{"compound": "bilayer GaSiTe", "method": "r2SCAN+rVV10", "out-of-plane interlayer force constant per unit area [GPa/nm]": 37.4, "shear stiffness Ks [GPa/nm]": 13.0, "interlayer gap measured between outermost atom centers [Å]": 3.54}
{"compound": "P63/mmc Tb(10-10) on I4/mmm Ba3In2O6(001)", "method": "r2SCAN+rVV10", "minimum distance across the interface d_min [Å]": 2.10, "dipole potential step across the interface [eV]": 1.02}
{"compound": "alumotantite (AlO4Ta)", "method": "r²SCAN", "volume [A^3/atom]": 10.0, "observed": "volume 10.06 Å³/atom (diffraction)"}
{"compound": "hexagonal Ti(0001) deposited on hexagonal WC(10-11), coincidence cell 3", "method": "r2SCAN+rVV10", "ideal work of separation [J/m²]": 5.46, "minimum distance across the interface d_min [Å]": 2.18, "Φ(Ti) − Φ(WC) [eV]": 0.503}